crystal; space group; system; functional; remark; result; measured
AlTiCN; R3m; -; DFT-PBEsol; -; "elastic stiffness constant C33 517.6 GPa; elastic stiffness constant C44 134.4 GPa; ħω_p (directional average) 1.664 eV; intraband plasma energy for polarisation parallel to the basal plane 1.541 eV; Drude plasma energy ħω_p along the c axis 1.885 eV; product of resistivity and electron mean free path, averaged over directions 64.81 10⁻¹⁶ Ω m²"; -
B3 BeSe; -; -; PET-OMAD-S+D3(BJ) (machine-learned potential); -; "average κ_L at 300 K 121.4 W/(m·K); mean κ_lat of the monoisotopic crystal at T = 300 K 264.9 W/(m·K)"; -
zincblende CdSe; -; -; DFT-r2SCAN; -; "length of lattice vector a 6.138 Å; density 5.496 g/cc; nearest-neighbor distance averaged over all atoms 2.658 Å; shortest distance between cadmium and a neighbouring atom 2.658 Å"; a = 6.05 Å (cubic, 300 K), density = 5.66 g/cm³ (zinc blende)
B3 OZn; -; +1.2% uniaxial strain along [110]; DFT-r2SCAN; -; volume per atom 11.9 Å^3/atom; unstrained OZn (P63mc): volume = 11.90 Å³/atom (293 K, diffraction)
TeZn; -; -; revPBE+D3(BJ); -; orientationally averaged effective hole mass (harmonic average) 0.202 m0; hole mass = 0.6 m_e (zincblende)
perovskite F3KV; -; -; DFT-PBEsol; not the ground state; "density 3.498 g/cc; nearest-neighbor distance averaged over all atoms 2.229 Å; length of lattice vector a 4.117 Å; mean V-site bond distance (CN = 6) 2.059 Å"; a = 4.1 Å
α-AlF3; R-3c, No. 167; on the lattice of GaF3; DFT-PBEsol; -; "nearest-neighbor distance averaged over all atoms 1.825 Å; mean Al-site bond distance (CN = 6) 1.825 Å"; -
AlBP2; P3m1; -0.5% biaxial strain in the (11-20) plane; DFT-PBEsol; -; "G_VRH 72.22 GPa; modulus of elasticity (Hill average) 178.3 GPa; ΔE vs. the undeformed cell 0.696 meV atom⁻¹; direction-averaged in-plane stress σ_ip (positive for tension) -1.399 GPa; isotropic Poisson ratio (VRH) 0.234"; -